We ran PBE+U on EuCuC4 (I4/mmm) and found that its average volume per atom is 14 Å^3/atom.
When MgHg4O5 (R3m) is calculated with DFT-PBE, the average volume per atom is 17 Å^3/atom.
We ran SevenNet-l3i5 (machine-learned potential) on orthorhombic GaVS4 (Cmmm) (at 7.5 GPa) and found that its average volume per atom is 17 Å^3/atom.
When rhombohedral ZnSnN2 (zinc tin nitride) (R3m) is calculated with DFT-PBEsol, the average volume per atom is 14 Å^3/atom.
In experiments on BiSbO4 (C2/c) at ambient pressure, the volume is 12.86 Å³/atom (293 K, diffraction). We ran DFT-PBE on orthorhombic BiSbO4 (bismuth antimonate) (Cmmm) (at 8 GPa) and found that its average volume per atom is 14 Å^3/atom.
When hexagonal WHfS2Te2 (P-6m2) (+1% biaxial strain parallel to (0001)) is calculated with rev-vdW-DF2, the average volume per atom is 24 Å^3/atom.
When tetragonal LaZnPO (P4/nmm) (+1% biaxial strain parallel to (100)) is calculated with PET-OMAD-S (machine-learned potential), the average volume per atom is 18 Å^3/atom.
When tetragonal Cs2MnV4O13 (I4mm) is calculated with PBE+U, the average volume per atom is 20 Å^3/atom.
When trigonal InGa2NAs2 (P3m1) is calculated with PET-OMAD-S (machine-learned potential), the average volume per atom is 20 Å^3/atom.
When trigonal TaNb2WC2 (P3m1) (ordering with P3m1 symmetry, 10% of pairs unlike) is calculated with PET-OMAD-S (machine-learned potential), the average volume per atom is 13 Å^3/atom.
When orthorhombic MgCdZnO3 (Imm2) (uniaxial strain ε = +1.5% along [100]) is calculated with DFT-PBE, the average volume per atom is 14 Å^3/atom.
When monoclinic ordered PbSe0.5Te0.5 (Pm) (+1.5% biaxial strain parallel to (010)) is calculated with DFT-PBE, the average volume per atom is 34 Å^3/atom.
We ran PET-MAD-S 1.6 (machine-learned potential) on tetragonal SnIn2S2Te2 (I-4m2) and found that its average volume per atom is 28 Å^3/atom.
When monoclinic MnFe4Co3 (Pm) (uniaxial strain ε = -0.5% along [001]) is calculated with DFT-PBEsol, the average volume per atom is 11 Å^3/atom.
When ScTa2Fe (P4/mmm) is calculated with SevenNet-l3i5 (machine-learned potential), the average volume per atom is 18 Å^3/atom.
We ran PBE+D3(BJ) on InGaSSe (P-3m1) (+2.4% biaxial strain in the (0001) plane) and found that its average volume per atom is 26 Å^3/atom.
We ran MACE-MPA-0 (machine-learned potential) on cubic CuNi3 (Pm-3m) (at 2 GPa) and found that its average volume per atom is 11 Å^3/atom.
We ran PET-OMAD-S (machine-learned potential) on monoclinic ordered Ge0.25Si0.75C (Cm) and found that its average volume per atom is 11 Å^3/atom.
We ran MACE-MPA-0 (machine-learned potential) on trigonal Ag2Co7Sn3 (P3m1) and found that its average volume per atom is 15 Å^3/atom.
When LiGaAsCl (I212121) (at 3 GPa) is calculated with DFT-PBE, the average volume per atom is 21 Å^3/atom.
When orthorhombic ordered Mg0.75Cd0.25S0.75Se0.25 (Amm2) is calculated with PET-MAD-S 1.6 (machine-learned potential), the average volume per atom is 24 Å^3/atom.
Experimentally, La2CuO4 (Cmce) has a volume of 13.58 Å³/atom (diffraction). We ran DFT-PBE on T′-lanthanum cuprate (I4/mmm) and found that its average volume per atom is 15 Å^3/atom.
When hexagonal Cu4Ga2O7 (P63/mmc) is calculated with PET-OMat-S (machine-learned potential), the average volume per atom is 11 Å^3/atom.
As measured, AlCu (C2/m) has a volume of 14.03 Å³/atom (diffraction). We ran SevenNet-l3i5 (machine-learned potential) on hexagonal AlCu (P-6m2) and found that its average volume per atom is 13 Å^3/atom.